Crystal, Symmetry, Theory, Bulk modulus [GPa], experimental value
GeC, P42/mnm, N12, 178, -
cubic Lu8CNO6, Fm-3m, HSE06 hybrid DFT, 164, -
tetragonal intermetallic BaAu2InSn, I-4m2, PET-OMat-S (machine-learned potential), 52, -
monoclinic silver indium zirconium telluride (AgInZrTe3), P2_1/m, DFT (PBEsol), 33, -
Zr2VAuN, P4/mmm, SevenNet-l3i5 (machine-learned potential), 141, -
Ag4SiCO6, Pm, SevenNet-0 (machine-learned potential), 53, -
monoclinic copper iridium sulfide (CuIrS2), C2/m, PET-OMAD-S (machine-learned potential), 124, -
tetragonal intermetallic Ir4CuAl5, P4/mmm, DFT (PBEsol), 218, -
Ta6W5Al, Immm, PET-OMat-S (machine-learned potential), 226, -
monoclinic intermetallic FeCoPd4Ni5, Cm, MACE-MPA-0 (machine-learned potential), 186, -
tetragonal ordered Mg0.5Zn0.5Se, I-42d, PET-OMat-S (machine-learned potential), 50, -
Mg2ZrRh, I4/mmm, DFT (PBEsol), 79, -
tetragonal titanium platinum oxide (TiPtO4), I4_1md, SevenNet-0 (machine-learned potential), 205, -
tetragonal ordered Sn0.125Ge0.625Si0.25, I-4, GFN1-xTB (tight binding), 74, -
trigonal K2Pb2Ge2O7, P-3, DFT (PBEsol), 41, -
scheelite-type YAsO4, I41/a, PET-MAD-S 1.6 (machine-learned potential), 154, "bulk modulus 149 GPa (powder, 295 K, synchrotron XRD in a diamond-anvil cell)"
Hf4RuZn3, P4/mmm, PET-OMAD-S (machine-learned potential), 130, -
CuNi5Se8, F-43m, HSE06 hybrid DFT, 98, -
monoclinic calcium zinc germanide (CaZn3Ge2), C2/m, PET-OMAD-S (machine-learned potential), 62, -
tetragonal cobalt lithium zinc germanide (Co8LiZn3Ge4), I4/mmm, DFT (PBEsol), 177, -
Ti5CuAl4, P4/mmm, PET-OMat-S (machine-learned potential), 111, -
cubic cesium sodium titanium bromide (Cs2NaTiBr6), Fm-3m, PET-OMat-S (machine-learned potential), 15, -
tetragonal manganese copper sulfide (MnCu4S5), I-4, DFT (PBEsol), 96, -
Cs2CdAsH, P21/m, PET-OMat-S (machine-learned potential), 13, -
Zr3NbCo8, R3m, PET-OMat-S (machine-learned potential), 172, -
hexagonal intermetallic ScZnIn, P6_3mc, DFT (PBEsol), 80, -
monoclinic Sn5SiGe8, Cm, MACE-MPA-0 (machine-learned potential), 53, -
rhombohedral ordered In0.5Ga0.5P0.25Sb0.75, R-3m, DFT (PBEsol), 64, -
tetragonal intermetallic NbMo8, I4/mmm, DFT (PBEsol), 269, -
orthorhombic ordered Sr2Al0.5Ga2.5, Amm2, r2SCAN meta-GGA, 39, -
tetragonal titanium nickel antimonide (TiNi12Sb3), P4/mmm, SevenNet-l3i5 (machine-learned potential), 176, -
Zr4RuPt3Ge4, Pm, PET-OMat-S (machine-learned potential), 165, -